First-principles data

Task: estimate the HSE06+D3 result for trigonal Tl<sub>2</sub>O (space group No. 164).
Answer: net magnetic moment 0.0 μB per atom

Task: estimate the r2SCAN+U result for orthorhombic Ti<sub>3</sub>O<sub>4</sub>F<sub>4</sub> (space group No. 21).
Answer: volume 12 Å³ per atom

Task: estimate the r2SCAN+rVV10 result for rhombohedral Zr<sub>3</sub>W<sub>3</sub>Sb<sub>4</sub>Te<sub>10</sub> (space group No. 160).
Answer: net magnetic moment 0.0 μB per atom

Q: What does r2SCAN meta-GGA give for trigonal Cd<sub>3</sub>Te<sub>2</sub>S (space group No. 157)?
A: The formation energy is -0.6 eV per atom.

Task: estimate the r2SCAN+rVV10 result for rhombohedral AgGe<sub>2</sub>SbTe<sub>4</sub> (space group No. 160).
Answer: density 6.74 g/cm³, energy above competing phases 34 meV/atom and cohesive energy 3.07 eV/atom

Q: What does anisotropic Eliashberg theory in r2SCAN give for hexagonal SrCa<sub>3</sub>ZnSi<sub>7</sub> (space group No. 187) (spin-orbit: if heavy)?
A: The superconducting temperature by anisotropic Eliashberg theory in r2SCAN, with any correction for spin-orbit coupling is 13.1 K.

Task: estimate the r2SCAN+DMFT at 600 K with J = 0.2 eV and a fixed double counting, paramagnetic, with an assumed rate for phonons result for cubic Ta<sub>4</sub>Fe<sub>5</sub>Sb<sub>4</sub> (space group No. 215) (j: 0.2, double counting: fixed, bands: r2scan, kelvin: 600) (remark: with mostly assumed scattering).
Answer: paramagnet's resistivity at 600 K by DMFT 3868 μΩ cm and paramagnet's Seebeck coefficient at 600 K by DMFT -118 μV/K

Task: estimate the Eliashberg theory (on r2SCAN's linear response, with PBEsol's spin-orbit correction) result for La4Sn5Ge2 (space group P2/m).
Answer: Sommerfeld coefficient γ in r2SCAN, with any correction for spin-orbit coupling 13.59 mJ/(mol K²), superconducting temperature by anisotropic Eliashberg theory in r2SCAN, with any correction for spin-orbit coupling 0.4 K, electron-phonon coupling λ 0.44, superconducting temperature by isotropic Eliashberg theory 0.3 K, London penetration depth without defects in r2SCAN, with any correction for spin-orbit coupling 79 nm and coherence length without defects in r2SCAN, with any correction for spin-orbit coupling 1522 nm

Task: estimate the r2SCAN+U result for orthorhombic NiPtO<sub>4</sub> (space group No. 65).
Answer: volume 10 Å³ per atom

Task: estimate the r2SCAN+U result for lithium niobate-type MgGeO<sub>3</sub>.
Answer: net magnetic moment 0.0 μB per atom

Task: estimate the r2SCAN meta-GGA result for CdZn2As2 (space group I41/acd).
Answer: computed band gap 0.4 eV

Q: What does r2SCAN meta-GGA give for a (0 1 0) slab of orthorhombic Hf<sub>3</sub>C<sub>2</sub>N (space group No. 71)?
A: The surface energy is 1.8 J/m².

Task: estimate the r2SCAN meta-GGA result for tetragonal SrThOs<sub>2</sub>Ir<sub>2</sub>Si<sub>4</sub> (space group No. 115).
Answer: volume 18 Å³ per atom

Q: What does r2SCAN meta-GGA give for the (11-21) surface of Ta6Mo2FeBe3 (space group P-3m1)?
A: The surface energy is 2.7 J/m².

Task: estimate the r2SCAN meta-GGA result for hexagonal CrN<sub>2</sub> (space group No. 194).
Answer: bulk modulus 345 GPa
In experiments on CrN2 (P63/mmc), the bulk modulus is 286 GPa (in situ high-pressure X-ray diffraction).

Q: What does r2SCAN meta-GGA give for the (101) surface of TcRuB4 (space group Pmmn)?
A: The surface energy is 2.8 J/m².